tungsten nitride WN2 (P-6m2, hexagonal), -1.2% equibiaxial strain in (10-10) / TASK / computed min. direct gap: 1.742 eV
AcGaF6 (R-3m), at 4 GPa / DFT-HSE06 / computed min. direct gap: 8.793 eV
rubidium gold iodide Rb4AuI3 (Cmmm, orthorhombic) / DFT-HSE06 / computed min. direct gap: 3.841 eV
zincblende GaN, +1.5% [111] uniaxial strain / PBEsol+D3 / computed min. direct gap: 1.650 eV; vs expt.: unstrained GaN (F-43m): band gap = 3.28 eV
cubic YOF (F-43m, cubic) / DFT-HSE06 / computed min. direct gap: 7.507 eV; vs expt.: YOF (R-3m): band gap = 7.2 eV (powder)
Cd4MgSSe4 (Imm2, orthorhombic) / CAM-B3LYP / computed min. direct gap: 4.361 eV
Pb2Cd2SSe3 (Pm), +1.2% shear strain between [001] and [010] / DD-RSH-CAM / computed min. direct gap: 1.064 eV
calcium hafnium oxide CaHfO3 (R3c, rhombohedral) / DFT-HSE06 / computed min. direct gap: 6.476 eV
MgPb2SSe2 (Imm2, orthorhombic), +0.75% [100] uniaxial strain / M11 / computed min. direct gap: 5.976 eV
yttrium scandium aluminum nitride YScAl2N4 (R3m, rhombohedral), -1.6% equibiaxial strain in (10-10) / DFT (LDA) (remark: doubtful: the gap is so narrow that the bands may be crossed or inverted) / computed min. direct gap: 1.061 eV
ZnAgPO4 (I-4, tetragonal), +1.6% equibiaxial strain in (001) / PBEsol+U / computed min. direct gap: 2.234 eV
scandium indium nitride ScIn2N3 (P-3m1, trigonal), -1% equibiaxial strain in (0001) / vdW-DF3-opt1 / computed min. direct gap: 1.127 eV
GaAlIn4P2As4 (Cm, monoclinic), -1.5% equibiaxial strain in (001) / DFT-HSE06 / computed min. direct gap: 1.031 eV / energy relative to the unstrained structure: 5.376 meV/atom / mean in-plane stress (negative in compression): -2.283 GPa
GeSi3 (I-42d, tetragonal), +1.5% [100] uniaxial strain / DFT-PBEsol / computed min. direct gap: 0.438 eV
aluminum oxide AlO (I4/mmm, tetragonal) / revPBE0 / computed min. direct gap: 5.078 eV
zinc tin fluoride ZnSnF6 (R-3, rhombohedral), (0001) plane strained biaxially by +3%, remaining dimensions unchanged / r2SCAN+D3(BJ) / computed min. direct gap: 4.635 eV
BeCN2 (I-4m2, tetragonal), 2.5 GPa / GW (G0W0 from HSE06) / computed min. direct gap: 6.777 eV
Ca2PbBr6 (C2/m) / evGW0@PBEsol / computed min. direct gap: 5.096 eV
Tl2HSeBr (P2_1/m, monoclinic), +1.2% equibiaxial strain in (001) / DFT (LDA) / computed min. direct gap: 1.412 eV
Sn4Mg2S5Se (Pmm2, orthorhombic) / DFT-HSE06 / computed min. direct gap: 0.920 eV
Ba2MgS3 (P-3m1) / DFT-HSE06 / computed min. direct gap: 3.325 eV
sulvanite NbCu3Te4 / DFT-HSE06 / computed min. direct gap: 2.037 eV
K2GeBr4 (C2/m, monoclinic), at the lattice parameters of K2SnBr4 / DFT-HSE06 / computed min. direct gap: 3.290 eV
potassium vanadium oxide K3VO4 (I-42m, tetragonal), +2% equibiaxial strain in (001) / DFT-HSE06 / computed min. direct gap: 5.256 eV
B2PSb (R3m, rhombohedral), +3% equibiaxial strain in (0001) / PBEsol+D3(BJ) / computed min. direct gap: 1.117 eV
Na3HF2 (Immm, orthorhombic), +1.6% [001] uniaxial strain, lateral dimensions fixed / evGW0@r2SCAN / computed min. direct gap: 9.569 eV
stannite SnCdCu2S4 (I-42m, tetragonal), 3 GPa / DFT-r2SCAN / computed min. direct gap: 0.380 eV; vs expt.: SnCdCu2S4 (tetragonal, I-42m) at ambient pressure: band gap = 1.4 eV
Zn5S2Te3 (Imm2, orthorhombic) / GW (G0W0 from r2SCAN) / computed min. direct gap: 2.111 eV
Be3ZnS3Se (P3m1) / mBJ / computed min. direct gap: 4.582 eV
potassium silver zirconium selenide KAg3ZrSe4 (P-43m, cubic), +0.8% [110] uniaxial strain / HISS / computed min. direct gap: 3.213 eV / energy relative to the unstrained structure: 0.073 meV/atom / σ_uniaxial (tensile > 0): 0.096 GPa
Lu2OSeF2 (R-3m) / MVS / computed min. direct gap: 3.528 eV
scandium aluminum nitride Sc2AlN3 (P-3m1, trigonal), -0.5% equibiaxial strain in (0001) / DFT (LDA) / computed min. direct gap: 1.732 eV